Computed values

thortveitite-type Mn2P2O7, +0.5% biaxial strain in the (100) plane by HSE => maximum atom-resolved spin moment 4.598 Bohr magnetons
epsilon-FeSi (space group P213), +2.4% uniaxial strain along [001] by GGA-PBE (remark: without LO-TO splitting) => ω_max(Γ) 462 cm-1 [experiment: unstrained FeSi (cubic B20, P213): highest zone-centre phonon 454 cm⁻¹ (single crystal, 4 K, far-infrared reflectivity)]
ordered Zr0.25Ti0.75Si (space group Pm), +2.25% shear strain between [001] and [010] by rSCAN => average DOS within approximately ±0.2 eV of the Fermi level 0.286 states/eV per atom
K2TaNbO6 (space group Pm), -0.75% biaxial strain in the (001) plane by GGA-PBEsol => lowest q = 0 optical phonon frequency ν_opt (minus sign if imaginary) 17.00 cm-1
Nb3S5Se, isolated sheet by GGA-PBEsol => avg. NN distance rNN 2.466 Å, separation of the outermost nuclei along the surface normal 3.288 Å, cell length a 3.319 Å, b 17.26 Å, mean distance d_avg of the 6 nearest atoms from the Nb site 2.481 Å
SnC7 (space group R3) by PET-MAD-S 1.6 (machine-learned potential) (remark: without LO-TO splitting) => ω_max(Γ) 1146 cm-1
marcasite-type RuAs2 (space group Pnnm) by GGA-PBEsol => mean atomic volume 16.6 Å³/atom [experiment: volume 16.61 Å³/atom (diffraction)]
PtPdS4O10 (space group P-1), on the lattice of PdPtSe4O10 by rVV10 (remark: doubtful) => directional harmonic mean hole mass ⟨1/mh*⟩⁻¹ 1.474 m0
CuNi2Co2 (space group R3m), +0.75% biaxial strain in the (0001) plane by GGA-PBEsol => magnetic moment per atom 0.85 Bohr magnetons per atom
SnPb6S7 (space group R-3) by GGA-PBE => lowest q = 0 optical phonon frequency ν_opt (minus sign if imaginary) 49.46 cm-1
Al2Ga3N2As3 (space group R3m) by GGA-PBE => average DOS within approximately ±0.2 eV of the Fermi level 0.068 states/eV per atom
PbSi2 (space group P3m1) by DFT-LDA => average DOS within approximately ±0.4 eV of the Fermi level 0.137 states/eV per atom
MgSO4 (space group Cmcm), -1.5% uniaxial strain along [010] by r²SCAN => mean atomic volume 10.8 Å³/atom [experiment: unstrained MgSO4 (Cmcm): volume 10.96 Å³/atom (4 K, diffraction)]
Ag3CuIn4 (space group Pmm2), +1.5% biaxial strain in the (001) plane by LAK => average DOS within approximately ±0.2 eV of the Fermi level 0.324 states/eV per atom
ordered Ta2.5Nb0.5CN2 (space group Cm), +3% uniaxial strain along [001] by GGA-PBEsol => computed E_gap 0.00 eV
ordered W0.25Mo0.75Te2 (space group Pmm2), +1.6% biaxial strain in the (010) plane, other dimensions held by rev-vdW-DF2 => directional harmonic mean hole mass ⟨1/mh*⟩⁻¹ 1.345 m0, strain energy 5.940 meV/atom, ⟨σ∥⟩ (tension positive) 2.359 GPa
zinc-blende InAs (space group F-43m) by HSE => computed lowest direct band-gap energy E_dir 0.424 eV [experiment: band gap 0.35 eV (zincblende, 300 K)]
Pb4C3Ge (space group Pmm2) by rev-vdW-DF2 => E_form 1.10 eV/atom
half-Heusler MnIrSb, -1.2% uniaxial strain along [001] by GGA-PBEsol => average DOS within approximately ±0.2 eV of the Fermi level 0.428 states/eV per atom, Fermi-surface average of vF 4.287 10⁵ m/s, electron spin polarization in an energy window around EF 67.75 %, maximum atom-resolved spin moment 3.197 Bohr magnetons, strain energy 0.929 meV/atom, longitudinal stress in uniaxial tension (+) or compression (−) -1.329 GPa
Al2NP (space group R3m), -3% uniaxial strain along [1-100] by AM05 => computed E_gap 0.00 eV
CuLi2Sb (space group F-43m), +2% biaxial strain in the (001) plane by GGA-PBEsol => mean atomic volume 15.6 Å³/atom
La2LuNbO7 (space group Ama2) by MACE-MPA-0 (machine-learned potential) (remark: without LO-TO splitting) => ω_max(Γ) 827 cm-1
NiPdGe4 (space group R-3m) by PET-OMat-S (machine-learned potential) (remark: without LO-TO splitting) => ω_max(Γ) 201 cm-1
Ga2Pd2Sm (space group I4/mmm), -1% biaxial strain in the (110) plane by DFT-LDA => cell length a 4.068 Å, unit-cell parameter c 10.71 Å, density 9.423 g cm⁻³, avg. NN distance rNN 2.603 Å, d_min(Pd–first shell) 2.476 Å, largest Pd–ligand distance in the first coordination shell 2.476 Å [experiment: unstrained Ga2Pd2Sm (I4/mmm): a = 4.217, c = 10.414 Å (298 K, diffraction)]
RuCo4Si10 (space group R-3m), +3% uniaxial strain along [0001] by GFN1-xTB (tight binding) => mean atomic volume 14.4 Å³/atom
NiPtSi (space group Amm2) by DFT-LDA => average DOS within approximately ±0.2 eV of the Fermi level 0.224 states/eV per atom
Mg3Li2Au (space group P-3m1), +0.75% biaxial strain in the (10-10) plane by PET-OMat-S (machine-learned potential) => mean atomic volume 18.5 Å³/atom
W2Re2SeTe7 (space group P3m1) by LAK => average DOS within approximately ±0.4 eV of the Fermi level 0.398 states/eV per atom
wurtzite CdTe (space group P63mc) by GGA-PBEsol => cell length a 4.569 Å, unit-cell parameter c 7.494 Å, density 5.884 g cm⁻³, avg. NN distance rNN 2.801 Å, d_min(Cd–first shell) 2.801 Å, largest Cd–ligand distance in the first coordination shell 2.805 Å [experiment: a = 4.57, c = 7.47 Å (hexagonal), density 5.9 g/cm³ (wurtzite, 300 K)]
SnTi2SrS6 (space group P4/mmm), at 2 GPa by vdW-DF => mean atomic volume 22.0 Å³/atom
Al3Cu2 (space group Immm), +1.6% uniaxial strain along [100] by PW91 => average DOS within approximately ±0.2 eV of the Fermi level 0.347 states/eV per atom
Ta2WNbSe8 (space group P3m1) by DFT-LDA => computed E_gap 0.00 eV